BrCoS (Pmmn, No. 59), two-dimensional crystal, layer number N = 1; r2SCAN; electron affinity: 5.77 eV
As2K4Zn (R-3m, No. 166); RPBE; calculated band gap: 1.03 eV
NbSeTe (Cm, No. 8), neutral Te_Nb center (next to 2 Se and 4 Te), supercell size: 27 atoms; PBE+D3(BJ); mean outward shift of the defect site's first shell of neighbours: 0.157 Å; largest shift of a host atom: 0.647 Å
La3In4Ga (I4/mcm); optB88-vdW; energy of formation: -0.55 eV per atom
rutile SnO2 (P42/mnm); PBEsol; volume: 12.1 Å³ per atom [observed: volume 11.91 Å³/atom (diffraction)]
ordered MoS0.25Se1.75 (P3m1, No. 156), W_Mo center (site 2 of 4), sublattice concentration 1/12; LDA; calculated widest gap near the Fermi level: 0.583 eV; calculated gap between filled and empty levels: 0.583 eV
AlO6ScY2(11-20) (P-6m2, No. 187), 5.3-Å-thick slab; r²SCAN+D3(BJ); surface energy: 1.49 J/m²
PbFCl-type BaClF; PBE+D3; hole mass (harmonic mean over directions): 1.822 m_e
ordered Al0.625In0.375P0.25As0.25Sb0.5 (Cm, No. 8); PBE+D3; hole mass (harmonic mean over directions): 0.167 m_e; energy of mixing from In4PAsSb2 and Al4PAsSb2 in the Pm structure: 24.59 meV/atom
magnesium metasilicate ilmenite; revPBE+D3(BJ) (remark: doubtful: the cell isn't fully relaxed); energy of formation: -2.73 eV per atom [observed: formation enthalpy -1486.6 kJ/mol (ilmenite, 298 K)]
platinum disulfide (PtS2) (Pa-3, No. 205), (001) surface, 8.7-Å-thick slab; PBE (remark: doubtful: the cells may differ in a second way, such as a distortion that only some of them made, so their differences needn't come from the stated change); electron affinity: 4.98 eV
CdS3Zn2 (P3m1, No. 156), Cu_Zn center (site 2 of 4), sublattice concentration 1/12; PBE; substitution energy: 1.80 eV
AsBiSiZn (R3m, No. 160); PBEsol; energy of formation: 0.05 eV per atom
α-quartz germanium dioxide(0001), 9.6-Å-thick slab; WC; ionization potential: 8.15 eV
A15 AlMo3, neutral Al_Mo center, supercell size: 32 atoms; PBEsol; mean outward shift of the defect site's first shell of neighbours: 0.002 Å; largest shift of a host atom: 0.043 Å
β-Ge3N4 (P63/m), (0001) surface, 7.7 Å film; PBEsol; surface energy: 2.16 J/m²
HfTaSe4 (P-3m1), neutral Hf vacancy, 24-atom cell, from the pure elements; PET-OMat-S (machine-learned potential) (remark: doubtful: it includes the strain energy of another functional's geometry); defect formation energy: 6.10 eV
Ti3GeN4O2 (P1); PBEsol (remark: doubtful); mean electron mass: 2.32 electron masses
SrAu2 (P6/mmm), (11-20) surface, 4.8 Å film; r²SCAN+rVV10 (remark: doubtful: it includes the strain energy of another functional's geometry); surface energy: 0.99 J/m²
TaWS2Se2 (P3m1), Sb substituting for Se (next to 3 W), 1 in 8; rVV10; substitution energy: 2.01 eV
Bi2Te4Zn (R-3m, No. 166), two-dimensional crystal, number of layers: 2; PW91; ionization potential: 4.83 eV
PtSe8Sn3 (P-3m1, No. 164), neutral V_Se center (site 4 of 4), supercell size: 36 atoms; r²SCAN+rVV10; mean outward shift of the defect site's first shell of neighbours: 0.058 Å; largest shift of a host atom: 0.615 Å
CdGeSe2 (R3m, No. 160), two-dimensional crystal, layer number N = 1; rev-vdW-DF2; energy of formation: -0.11 eV per atom
ordered Zn0.5Cd0.5Ge0.5Si0.5O3 (R3, No. 146), Ga_Si center, sublattice concentration 1/4; PBEsol; net spin moment of the cell: 1 μB; largest spin moment on one atom: 0.077 μB
CoNi3Si8 (Pm-3m), Zn substituting for Ni, 1 in 6; PBE (remark: doubtful: it includes the strain energy of another functional's geometry); substitution energy: 3.01 eV
GaAlAs2 (R3m), (11-20) surface, 8.0 Å film; r2SCAN; ionization potential: 5.43 eV
indium(III) telluride (In2Te3) (R-3m, No. 166), two-dimensional crystal, layer number N = 1; PBE+D3(BJ); energy of formation: -0.15 eV per atom
Mg2SnSiN4 (I-4), (100) surface, 4.7 Å film; HSE06; calculated band gap: 1.65 eV
Mo2W(001) (Fmmm, No. 69), 6.7-Å-thick slab; LDA (VWN) (remark: doubtful: it includes the strain energy of another functional's geometry); surface energy: 3.36 J/m²
PbGe (F-43m); LDA; density of states within about 0.2 eV of the Fermi level: 0.207 states/eV per atom; mean Fermi velocity: 8.201 10⁵ m/s
HfN2W(11-20) (P-6m2, No. 187), 8.7-Å-thick slab; PBEsol; work function: 3.90 eV
C4Ta3Ti (Cmmm, No. 65), neutral V_Ta center (site 1 of 2), 32-site supercell, all Δμ = 0 relative to the elemental phases; PET-MAD-S 1.6 (machine-learned potential); defect formation energy: 5.04 eV